Computed values

| compound | symmetry | case | method | volume per atom [A^3/atom] | experiment |
|---|---|---|---|---|---|
| Ta-Be compound TaBe3 | No. 166 | - | LDA | 9.9 | - |
| copper aluminum tin selenide CuAlSnSe4 | No. 82 | - | HSE06 | 25.4 | - |
| pyrochlore Gd2Hf2O7 | - | - | r2SCAN | 13.3 | - |
| samarium ruthenium germanide SmRuGe | No. 129 | - | r2SCAN | 20.6 | SmRuGe (Pnma): volume = 19.11 Å³/atom (diffraction) |
| nickel sulfide Ni6S5 | No. 36 | - | r2SCAN | 14.1 | - |
| α-LiFeO2-type LiInO2 | - | - | r2SCAN | 10.9 | - |
| Zr2C | P-3m1 | - | PBEsol | 16.9 | - |
| Al4Si2O8(OH)F3 | No. 7 | - | r2SCAN | 9.1 | - |
| AgGeAsSe | No. 160 | - | r2SCAN+rVV10 | 24.4 | - |
| Ti2FeRu4RhB2 | No. 10 | - | r2SCAN | 12.4 | - |
| L12-ordered NiPd3 | - | - | r2SCAN | 14.0 | - |
| W2B3 | Imm2 | - | r2SCAN | 9.7 | - |
| Sc5SiTe5 | No. 8 | - | r2SCAN | 26.6 | - |
| Y4SiTe3 | No. 65 | - | r2SCAN+rVV10 | 28.2 | - |
| Co7Ga3 | C2/m | - | r2SCAN | 11.6 | - |
| Ni8InSn8O3(BO3)15 | No. 146 | - | r2SCAN+U | 9.7 | - |
| Fe-Co compound Fe3Co5 | No. 65 | - | r2SCAN | 11.3 | - |
| monoclinic Cu2GeS3 | Cc | - | HSE06+D3 | 17.8 | - |
| Rb2NaPoO3(OH)3 | No. 146 | no spin | r2SCAN | 14.1 | - |
| cubic EuTiO3 | - | - | r2SCAN+rVV10 | 11.8 | volume = 11.91 Å³/atom (diffraction) |
| Ca-Cd-Pb compound CaCdPb | No. 189 | - | r2SCAN | 27.8 | - |
| Sb2AsS2 | No. 12 | - | r2SCAN+rVV10 | 24.5 | volume = 24.04 Å³/atom (diffraction) |
| Y2Fe2Ga2C | C2/m | - | PBEsol | 15.9 | - |
| sodium lead sulfide Na2Pb3S4 | No. 12 | - | HSE06+D3 | 25.2 | - |
| zinc phosphide ZnP4 | No. 92 | - | r2SCAN+rVV10 | 18.1 | - |
| Ag16MgBe7Si8Te32 | No. 82 | - | HSEsol | 27.5 | - |
| calcium titanium oxide Ca2TiO4 | No. 139 | - | r2SCAN | 12.4 | - |
| C14 YRu2 | - | - | r2SCAN+rVV10 | 17.4 | - |
| samarium titanium germanide SmTiGe | No. 129 | - | r2SCAN | 22.0 | volume = 21.45 Å³/atom (diffraction) |
| InSbSe | No. 62 | - | r2SCAN | 30.9 | - |
| nickel zirconium sulfide NiZr2S4 | No. 8 | - | r2SCAN | 19.4 | - |
| Fe-Co-Al compound Fe3CoAl4 | No. 123 | - | r2SCAN | 12.2 | - |